Calculations on Ti2Ta2NbCo5 (P4/mmm) (-1.5% biaxial strain in the (110) plane) with PET-OMAD-S (machine-learned potential) yield an average volume per atom of 13.1 A^3/atom. Calculations on ordered ZnS₀.₅Se₀.₅ (P3m1) with PBE yield an average volume per atom of 21.8 A^3/atom. With PBEsol, we obtain for Mg4SSeTe2 (Amm2) an average volume per atom of 28.5 A^3/atom. Experiment gives unstrained Ga2La (P6/mmm) a volume of 23.71 Å³/atom (diffraction). Calculations on Ga₂La (P6/mmm) (-0.5% biaxial strain parallel to (0001)) with PBE yield an average volume per atom of 24.0 A^3/atom. In the lab, O3SnSr (Pnma) shows a volume of 13.13 Å³/atom (diffraction). Calculations on cubic O₃SnSr (Pm-3m) with PBE yield an average volume per atom of 13.9 A^3/atom. Calculations on SSeSn (Cm) (-1% biaxial strain parallel to (001)) with PET-OMat-S+D3(BJ) (machine-learned potential) yield an average volume per atom of 24.0 A^3/atom. With MACE-MPA-0 (machine-learned potential), we obtain for MoN₂Ti (P6₃/mmc) (-1% biaxial strain parallel to (0001)) an average volume per atom of 9.7 A^3/atom. Experimentally, unstrained As2Ru (Pnnm) has a volume of 16.61 Å³/atom (diffraction). With PBE, we obtain for anduoite (As₂Ru) (+2% biaxial strain parallel to (001)) an average volume per atom of 17.7 A^3/atom. Experimentally, unstrained SiC (51-layer polytype, R3m) has a volume of 10.34 Å³/atom (diffraction). Calculations on 4H-SiC (P63mc) (+0.5% biaxial strain in the (0001) plane) with non-SCC DFTB (tight binding) yield an average volume per atom of 10.6 A^3/atom. Calculations on Ir₁₁Ni (P-6m2) with PET-OMAD-S (machine-learned potential) yield an average volume per atom of 13.8 A^3/atom. Calculations on AlIn₅N₆ (Cm) (+1.5% uniaxial strain parallel to [100]) with PET-OMAD-S (machine-learned potential) yield an average volume per atom of 14.7 A^3/atom. With PBEsol, we obtain for In4GaP3Sb2 (R3m) an average volume per atom of 27.8 A^3/atom. With PBEsol, we obtain for CuFe5Se6 (P-3m1) (-1% uniaxial strain along [11-20]) an average volume per atom of 14.7 A^3/atom. Calculations on Ga₂O₇PSc (Cm) (-0.75% uniaxial strain parallel to [010]) with LDA yield an average volume per atom of 11.4 A^3/atom. Calculations on Br₂Li₄Se₂Sr (P4/mmm) (+1.5% uniaxial strain parallel to [110]) with PET-OMAD-S (machine-learned potential) yield an average volume per atom of 25.1 A^3/atom. Calculations on IrPtSi₂ (Pmn2₁) with PBE yield an average volume per atom of 14.9 A^3/atom.